First-principles data

compound	space group	system	method	remark	result	experimental value
KAs₄O₆I	P6/mmm	-	DFT-PBEsol	-	lowest zone-centre optic mode frequency (negative when imaginary) 40.11 cm⁻¹	-
Ti₂GeAsTe₂	P4̄m2	at the lattice parameters of Ti₂SiAsTe₂	DFT (r2SCAN)	-	average DOS within approximately ±0.2 eV of the Fermi level 0.343 states/eV per atom	-
Mg2CdS3	Cc	-	DFT (r2SCAN)	-	mass per unit volume 3.026 g/cm^3; mean NN distance 2.463 angstrom; unit-cell parameter a 7.016 angstrom; cell parameter along the b axis 12.16 angstrom; unit-cell edge length c 7.021 angstrom; β angle of the conventional unit cell 109.5 °	-
AlMo₃Zr₂	R3̄m	-	DFT-PBEsol	without LO-TO splitting	top zone-centre optical mode 418 cm⁻¹	-
Ga₂SbSe	P4/mmm	-	DFT (r2SCAN)	-	average DOS within approximately ±0.2 eV of the Fermi level 0.318 states/eV per atom	-
LuSb₂O₄Cl	P4/mmm	ε_biax = +2.4% in the (100) plane	r2SCAN+D3(BJ)	without LO-TO splitting	top zone-centre optical mode 574 cm⁻¹	-
Zn₂Cd₂MgSe₅	I4̄m2	-	PET-MAD-S 1.6 (machine-learned potential)	-	lowest zone-centre optic mode frequency (negative when imaginary) 35.71 cm⁻¹	-
TaHf₂Se₄Te₂	P3m1	uniaxially strained by -0.5% along [11̄00]	r2SCAN+D3(BJ)	-	unit-cell parameter a 3.719 angstrom; unit-cell edge length c 19.30 angstrom; mass per unit volume 7.942 g/cm^3; mean NN distance 2.683 angstrom; smallest first-neighbour distance of hafnium 2.634 angstrom; longest Hf–neighbour distance in the first coordination sphere 2.862 angstrom	-
BSi₂As	I4̄2d	ε_biax = +1% in the (100) plane	DFT (r2SCAN)	-	atomic volume 16 Å³/atom	-
CaGeCl₄	C2/m	-	hybrid DFT (HSE06)	-	computed band gap 3.9 eV	-
TaCu2	P6/mmm	-	DFT (r2SCAN)	-	atomic volume 14 Å³/atom	-
alpha-PbO2-type germanium oxide	-	ε_biax = +0.75% in the (001) plane	HSEsol	-	computed band gap 3.8 eV	unstrained GeO2 (rutile, P42/mnm): band gap 4.68 eV (10 K, optical absorption)
GaInSc₂O₆	P3̄m1	uniaxially strained by -1% along [0001]	hybrid DFT (HSE06)	-	mean transverse normal strain 0.191 %	-
CdZn₂Ge₃As₆	C2	-	SCAN	-	average DOS within approximately ±0.4 eV of the Fermi level 0.106 states/eV per atom	-
LuSi₂NbO₈	I4̄m2	-	DFT (r2SCAN)	-	computed band gap 3.2 eV	-
Si₂CGe	P4̄m2	at 10 GPa	GFN1-xTB (tight binding)	-	average DOS within approximately ±0.2 eV of the Fermi level 0.172 states/eV per atom; mean magnitude of the group velocity on the Fermi surface 3.312 10⁵ m/s	-